Computed values

Compound & Symmetry & System & Method & Result & experiment \\
\hline
HfTi2Al & I4/mmm & (100) surface & r2SCAN meta-GGA & surface energy 1.93 J/m² & - \\
Ti2MnRh & Fm-3m & - & r2SCAN meta-GGA & energy of formation -0.53 eV per atom & - \\
PdBa2S2F2 & Cmcm, No. 63 & - & r²SCAN+rVV10 & calculated band gap 0.90 eV & - \\
manganese vanadium nitride (Mn4VN5) & I-4, No. 82 & - & HSE06 hybrid DFT & calculated least direct gap 0.76 eV & - \\
magnesium cadmium oxide (MgCd2O3) & C2/m, No. 12 & - & r2SCAN meta-GGA & volume 11.8 Å³ per atom & - \\
NdCo4B4 & P42/n & - & r2SCAN meta-GGA & volume 10.4 Å³ per atom & volume 10.61 Å³/atom (diffraction) \\
hafnium tantalum nitride (HfTaN) & P4/nmm, No. 129 & - & r2SCAN meta-GGA & calculated band gap 0.00 eV & - \\
yttrium iron silicide (YFe3Si2) & P6/mmm, No. 191 & (10-11)-oriented surface & r2SCAN meta-GGA & surface energy 2.08 J/m² & - \\
zirconium iron antimonide (ZrFeSb) & F-43m, No. 216 & (110)-oriented surface & r2SCAN meta-GGA & surface energy 1.43 J/m² & - \\
intermetallic Ti3Cr2Tc2 & R-3m, No. 166 & (01-15)-oriented surface & r2SCAN meta-GGA & surface energy 2.45 J/m² & - \\
SiPSe & P21/c, No. 14 & - & DD-r²SCANH with spin-orbit coupling & excess of the least direct gap over the band gap by DD-r2SCANH 0.27 eV & - \\
SnInAgSe2S2 & Imma, No. 74 & - & G0W0 with spin-orbit coupling & calculated band gap 1.11 eV & - \\
rhodium platinum germanide (Rh2PtGe3) & Pnma, No. 62 & - & r2SCAN meta-GGA & shear modulus 80 GPa; Young's modulus 207 GPa & - \\
LiAgZn4Al2O8 & P21 & - & r2SCAN meta-GGA & shear modulus 44 GPa; Young's modulus 118 GPa & - \\
Mo2CoGa3 & P4132 & - & r2SCAN meta-GGA & energy of formation -0.11 eV per atom & - \\
ilmenite sodium antimonate & - & non-spin-polarized & r2SCAN meta-GGA & density 4.95 g/cm³; cohesive energy 4.19 eV/atom & NaSbO3 (brizziite, R-3): density 4.95 g/cm³ (calculated from X-ray cell) \\
lutetium titanium oxide (Lu2TiO5) & Cmcm, No. 63 & - & r2SCAN meta-GGA & volume 14.0 Å³ per atom & - \\
copper beryllium aluminum oxide (CuBe3AlO5) & P63mc, No. 186 & (10-10)-oriented surface & r²SCAN+U & ionization potential 4.84 eV & - \\
Sc5Te4Se4 & C2/m & - & r²SCAN+rVV10 & volume 27.2 Å³ per atom & - \\
InSCl & F-43m & - & HSE06 hybrid DFT & calculated band gap 2.93 eV & - \\
LuHfTaN4 & P21/c & - & r2SCAN meta-GGA & density 11.86 g/cm³; cohesive energy 7.13 eV/atom & - \\
TaMoB2 & C2/m & - & GGA-PBEsol & volume 10.6 Å³ per atom & - \\
tungsten silicide (W2Si) & Fddd, No. 70 & slab: large & r2SCAN meta-GGA & adsorption energy of H2O by r2SCAN -1.07 eV; adsorption energy of NH3 by r2SCAN -1.58 eV; adsorption energy of H2O less that of NH3 by r2SCAN 0.50 eV & - \\
tantalum carbide (Ta15C14) & Immm, No. 71 & (001)-oriented surface & r2SCAN meta-GGA & surface energy 1.60 J/m² & - \\